When AlZnAgSc in F-43m is calculated with SCAN, the volume is 16.7 Å³/atom.

We ran DFT (LDA) on LaGe2Al2 in I4/mmm and found that its density of states within about 0.2 eV of the Fermi level is 0.432 states/eV per atom.

When Mo2Ta in P4/mmm is calculated with DFT (PBEsol), the volume is 16.0 Å³/atom.

When Hf2S in P63/mmc (-2.4% biaxial strain in the (10-10) plane) is calculated with DFT (r2SCAN), the density of states within about 0.2 eV of the Fermi level is 0.335 states/eV per atom, the energy relative to the unstrained cell is 18.17 meV/atom and the mean in-plane stress, positive in tension is -6.385 GPa.

We ran r²SCAN+rVV10 on Sn2Ge3S2Se3 in R3m (-1.5% uniaxial strain along [0001]) and found that its theoretical smallest direct gap is 0.359 eV.

We ran DFT (r2SCAN) on MnP-type NiSi in Pnma and found that its volume is 11.9 Å³/atom. When NiSi (Pnma) is measured, the volume is 12.10 Å³/atom (diffraction).

We ran rVV10 on Al2Mg2S3Te2 in P-3m1 and found that its lowest optical phonon at the zone centre (negative if imaginary) is 31.48 cm⁻¹.

When Ni5Os in Cmmm is calculated with DFT (r2SCAN), the formation energy is 0.14 eV/atom.

We ran hybrid DFT (HSE06) on AgRuY2C in P4/mmm and found that its density of states within about 0.2 eV of the Fermi level is 0.367 states/eV per atom.

We ran hybrid DFT (HSE06) on SnW2Ti in Ama2 and found that its density of states within about 0.2 eV of the Fermi level is 0.192 states/eV per atom.

When CoMoVTi in F-43m is calculated with DFT (r2SCAN), the formation energy is -0.17 eV/atom.

We ran DFT (r2SCAN) on SnMgPb3Te5 in R3m and found that its theoretical smallest direct gap is 0.876 eV.

We ran rVV10 on Pd3TeS3Se2 in P3m1 (on the lattice of Pt3TeS3Se2) (remark: without LO-TO splitting) and found that its highest zone-center phonon is 258 cm-1.

We ran RS-DDH+SOC on Na2Li2SnO4 in C2/m and found that its theoretical band gap is 5.31 eV.

We ran hybrid DFT (HSE06) on Ga2SiS in I-42d (+2% uniaxial strain along [100]) and found that its theoretical band gap is 2.03 eV.

We ran DFT (r2SCAN) on alpha-Ge3N4 and found that its static dielectric constant is 9.2. Measurements on Ge3N4 (phase not stated) find a static permittivity of 6.5 (film).